DFT results

| Crystal | Space group | System | Theory | Remark | Result | measured |
|---|---|---|---|---|---|---|
| Ba2MnSnO6 | P-3m1 | - | AM05+U | - | net magnetic moment μ 0.30 μ_B/atom | - |
| trigonal In₃GaSe₃S | P3m1 | Hg_Ga, 1/4 substitution | PBE+D3(BJ) | doubtful: the moment doesn't fit the electron count, so bands are partly filled on this k-mesh | calculated widest DOS gap near the Fermi level E_F 0.202 eV; calculated gap between the highest occupied and lowest unoccupied levels 0.000 eV | - |
| monoclinic PdAu₄(001) | C2/m | d_slab = 12.0 Å | PET-OMat-S (machine-learned potential) | - | surface energy per unit area 0.86 J/m^2 | - |
| tetragonal CuGaI₄ | I-4 | Sn_Ga, 1/5 substitution | PBE | - | calculated widest DOS gap near the Fermi level E_F 1.139 eV; calculated gap between the highest occupied and lowest unoccupied levels 0.117 eV | - |
| trigonal TaNbCN | P3m1 | - | PBE | - | electronic density of states near the Fermi level (within about 0.2 eV) 0.523 states/eV per atom; average electron speed at the Fermi level 3.644 10⁵ m/s | - |
| cubic PdSe₂ | Pa-3 | - | PBEsol | - | electronic density of states near the Fermi level (within about 0.4 eV) 0.575 states/eV per atom | - |
| rhombohedral Sb₂SeTe₂ | R3m | sheet, 1 ML | PBE+D4 | doubtful: it includes the strain energy of another functional's geometry | formation energy -0.06 eV/atom | - |
| monoclinic In₂GaSb₃ | Pm | - | MACE-MPA-0 (machine-learned potential) | - | formation energy -0.13 eV/atom | - |
| trigonal NbTiN₂ | P3m1 | C_N (next to 1 Nb and 3 Ti), 25% C substitution | PBEsol | - | unit-cell parameter a 3.286 Å; cell parameter along the c axis 5.413 Å; ⟨d_NN⟩ (dopant site, 4-fold coordination) 2.012 Å; change in cell volume per atom 2.679 % | - |
| tetragonal Zr₂Ga(100) | I4/mcm | d_slab = 13.2 Å | r2SCAN | doubtful: it includes the strain energy of another functional's geometry | surface energy per unit area 2.21 J/m^2 | - |
| tetragonal Sr₅Si₃ | I4/mcm | V_Si× (8-fold site), supercell of 32 atoms, under silicon-rich conditions | LAK | doubtful: it includes the strain energy of another functional's geometry | E_form 1.66 eV | - |
| orthorhombic MgSiN₂ | - | - | TPSS | - | calculated lowest direct bandgap 4.550 eV | MgSiN2 (Pna21): smallest direct gap = 6.35 eV (film, optical transmittance) |
| orthorhombic Sn₂S₃Te(110) | Imm2 | d_slab = 16.3 Å | PBE | - | surface energy per unit area 0.22 J/m^2 | - |
| HfIr3 | Pm-3m | Cu substituting for Ir, 1 in 24 | PBE | - | ΔE_sub 0.80 eV | - |
| trigonal TiMo₂WFe₈ | P3m1 | - | r2SCAN | doubtful: it includes the strain energy of another functional's geometry | energy of mixing ΔE_mix (reference states: TiMo₃Fe₈ and TiW₃Fe₈, both in space group P3m1) -0.377 meV/atom | - |
| NbWMo2S8 | P1 | neutral S vacancy (site 6 of 8), 24-atom cell | r2SCAN+D3(BJ) | - | average displacement of first-nearest-neighbor atoms away from the defect site -0.018 Å; maximum displacement of a host atom from its unrelaxed position 0.056 Å | - |
| clausthalite (PbSe) | - | (001) slab, d_slab = 12.4 Å | WC | - | E_vac − E_VBM 4.51 eV | - |
| W2B | I4/mcm | (101) surface, 9.1 Å film | PBE | - | electronic density of states near the Fermi level (within about 0.2 eV) 0.610 states/eV per atom | - |
| AlB2-type YB₂ | P6/mmm | - | PBE | - | electronic density of states near the Fermi level (within about 0.4 eV) 0.331 states/eV per atom | - |
| TaNbC2 | P-6m2 | (11-20) surface, 5.5 Å film | r2SCAN | doubtful: it includes the strain energy of another functional's geometry | surface energy per unit area 2.24 J/m^2 | - |
| ReMoP2I2 | Pmc21 | - | optB86b-vdW | - | formation energy -0.05 eV/atom | - |
| rhombohedral NaTlO₂ | R-3m | - | HSE06@PBE | - | calculated widest DOS gap near the Fermi level E_F 1.778 eV; calculated gap between the highest occupied and lowest unoccupied levels 1.778 eV | - |
| WCu5 | P6322 | Nb substituting for W, 25% Nb | PBE | - | electronic density of states near the Fermi level (within about 0.4 eV) 0.638 states/eV per atom | - |
| orthorhombic In₂Ga₃P₂As₃(010) | Imm2 | d_slab = 6.1 Å | LAK | - | E_vac − E_VBM 5.00 eV | - |
| rock-salt CaSe | Fm-3m | (001) surface, 8.8 Å film | r2SCAN | - | E_vac − E_CBM 2.24 eV | CaSe (Fm-3m): electron affinity = 2.32 eV (temperature dependence of conductivity and thermionic emission) |
| rhombohedral GeSnSTe | R3m | - | PET-MAD-S 1.6 (machine-learned potential) | - | atomic volume 27.4 Å3/atom | - |
| GeSSe | - | sheet | PBE | - | calculated VBM–CBM gap 0.00 eV | - |
| W2Mo2Se7Te | Pm | - | GLLB-SC | - | calculated VBM–CBM gap 1.20 eV | - |
| hcp La(0001) | P6₃/mmc | d_slab = 6.0 Å | r2SCAN | - | WF 3.28 eV | La (phase not stated): work function = 3.3 eV (thermionic) |
| monoclinic HfZrO₄ | C2/m | V_Zr×, 36-atom supercell | HSE06 | - | calculated widest DOS gap near the Fermi level E_F 3.289 eV; calculated gap between the highest occupied and lowest unoccupied levels 0.918 eV; net spin magnetic moment per cell 4 μB; largest single-site spin moment (m_max) 0.648 μB | - |
| PbTe | Fm-3m | (110) surface, 18.1 Å film | LDA | - | surface energy per unit area 0.44 J/m^2 | - |
| bcc Mo(001) | - | d_slab = 7.8 Å | LDA | - | electronic density of states near the Fermi level (within about 0.2 eV) 1.360 states/eV per atom | - |